Compound & Space group & System & lab value & Theory & Result \\
\hline
hexagonal NbSTe & P$\bar{6}$m2 & strained +2.4% in shear between [1$\bar{1}$00] and [0001] & - & optB88-vdW & electronic density of states near the Fermi level (within about 0.2 eV) 1.111 states/eV per atom \\
bcc antimony & - & - & - & LDA & electronic density of states near the Fermi level (within about 0.2 eV) 0.606 states/eV per atom; ⟨v$_F$⟩ 14.50 10⁵ m/s \\
NaCl-type erbium antimonide & - & - & ordered moment 7 μB (powder, for Er, neutron diffraction) & PBEsol & electronic density of states near the Fermi level (within about 0.2 eV) 3.950 states/eV per atom; ⟨v$_F$⟩ 0.763 10⁵ m/s; electron spin polarization in an energy window around E$_F$ -89.05 %; largest local spin magnetic moment μ$_{spin}$ 2.567 Bohr magnetons \\
monoclinic ordered Hf$_{0.5}$Zr$_{0.5}$SeTe & P2/m & - & - & vdW-DF-cx & electronic density of states near the Fermi level (within about 0.2 eV) 0.155 states/eV per atom \\